Calculated properties

| Compound | Space group | Case | Method | Remark | Result | measured |
|---|---|---|---|---|---|---|
| scheelite SrWO$_4$ | I4$_1$/a, No. 88 | - | revTPSS | without LO-TO splitting | highest zone-center phonon 914 cm-1 | highest zone-centre phonon = 921 cm⁻¹ (room-temperature Raman scattering) |
| fergusonite LaNbO4 | C2/c | - | B3LYP | - | electronic permittivity 3.98 | - |
| galena (PbS) | Fm$\bar{3}$m, No. 225 | - | r2SCAN | - | volume 27 Å³/atom | volume = 26.06 Å³/atom (250 K, diffraction) |
| orthorhombic Ca$_2$Ge | - | - | r²SCANh | - | theoretical least direct gap 0.97 eV | - |
| olivine-type Cd$_2$GeO$_4$ | - | - | vdW-DF3-opt2 | - | lattice constant a 11.208 Å; lattice constant b 6.609 Å; lattice constant c 5.243 Å | a = 11.12, b = 6.57, c = 5.19 Å (diffraction, on the paper's own axes) |
| NaAl11O17 | P63/mmc | - | PBE | - | theoretical band gap 4.5 eV | band gap = 6.0 eV (β-alumina) |
| Zn$_2$GeO$_4$ | R$\bar{3}$, No. 148 | - | r2SCAN | - | formation energy -1.7 eV/atom | - |
| AlBr$_3$ | P2$_1$/c, No. 14 | - | rev-vdW-DF2 | - | theoretical least direct gap 3.73 eV | - |
| chalcopyrite AgInTe$_2$ | - | - | vdW-DF2 | - | lattice constant a 6.791 Å; lattice constant c 13.386 Å | a = 6.43, c = 12.59 Å (chalcopyrite) |
| wurtzite MgTe | P6$_3$mc, No. 186 | - | r²SCAN0 | - | formation energy -1.2 eV/atom | formation enthalpy = -209.3 kJ/mol, or -1.085 eV/atom (wurtzite, 298 K) |
| Na$_2$ZnGe$_2$Se$_6$ | I4/mcm, No. 140 | - | r2SCAN | - | theoretical band gap 1.7 eV | Na2ZnGe2Se6 (tetragonal): band gap = 2.36 eV |
| Ag$_2$GeS$_3$ | Cmc2$_1$, No. 36 | structure relaxed at the r²SCAN level | DD-RSH-CAM with spin-orbit coupling | - | theoretical least direct gap 2.21 eV | smallest direct gap = 2.13 eV (powder, UV-vis diffuse reflectance) |
| BaSrTi$_2$O$_6$ | Fm$\bar{3}$m, No. 225 | - | HSE06 | - | volume 12 Å³/atom | - |
| CuAs$_2$O$_4$ | P4$_2$/mbc, No. 135 | - | vdW-DF-cx | - | spin moment of Cu 0.62 μB | - |
| Cs$_3$Bi$_2$Br$_9$ perovskite | - | based on the r²SCAN-rVV10 crystal structure | r²SCANh | - | theoretical band gap 3.3 eV | optical gap = 2.46 eV (layered vacancy-ordered perovskite, powder, UV-vis reflectance) |
| LiI | Fm-3m | - | optB88-vdW | - | theoretical band gap 4.4 eV | band gap = 6.1 eV (rock salt, mostly low-temperature values) |
| Li(H$_2$SeO$_3$)(HSeO$_3$) | Pc, No. 7 | - | HSE06 | - | theoretical least direct gap 6.06 eV | optical gap = 4.9 eV (single crystal, 293 K, optical absorption edge) |
| CeNiC$_2$ | Amm2, No. 38 | - | revTPSS | - | volume 13 Å³/atom | - |
| ZrB12 | Fm-3m | - | PBE | - | lattice constant a 7.401 Å | a = 7.408 Å |
| pyrochlore Y$_2$Ti$_2$O$_7$ | - | - | rVV10 | - | theoretical band gap 2.8 eV | - |
| NaAsSe2 | Pbca | - | MS2 | - | formation energy -0.6 eV/atom | - |
| anti-ReO3 Cu$_3$N | - | - | r²SCAN+D3 | - | highest phonon at Γ with LO-TO splitting 696 cm⁻¹; LO phonon at Γ 696 cm⁻¹ | - |
| double perovskite Ba$_2$YbTaO$_6$ | - | - | PBE | - | magnetic moment 0.1 μB/atom | - |
| CsCl-type TlBr | Pm-3m | - | HSE06+D3 | - | electronic permittivity 5.62 | electronic permittivity = 5.34 (290 K) |
| LiYF4 | I41/a | - | PBEsol | - | elastic constant C33 164 GPa; elastic constant C44 38.7 GPa; elastic constant C66 21.9 GPa | C33 = 156 GPa (ultrasonic), C44 = 40.9 GPa (single crystal), C66 = 17.7 GPa (single crystal) |
| perovskite NaMnF$_3$ | - | - | HSEsol | - | theoretical least direct gap 4.88 eV | - |
| alpha-SnO | P4/nmm | - | revPBE+D3 | - | formation energy -1.2 eV/atom | formation enthalpy = -286 kJ/mol (tetragonal) |
| wurtzite-stannite Cu$_2$CdGeS$_4$ | - | - | rev-vdW-DF2 | - | formation energy -0.4 eV/atom | - |
| B2 PdAl | Pm$\bar{3}$m, No. 221 | - | r²SCAN+D4 | - | formation energy -0.9 eV/atom | PdAl (phase not stated): formation enthalpy = -180 kJ/mol |
| Nb$_3$Ir | Pm$\bar{3}$n, No. 223 | - | PBE0 | - | formation energy -0.6 eV/atom | - |
| Na3As-type Na$_3$Sb | - | - | r2SCAN | - | theoretical band gap 0.9 eV | band gap = 1.1 eV (hexagonal, n-type photocathode) |
| Ba$_3$P$_3$O$_{10}$Cl | Pca2$_1$, No. 29 | - | PBE | - | formation energy -2.7 eV/atom | - |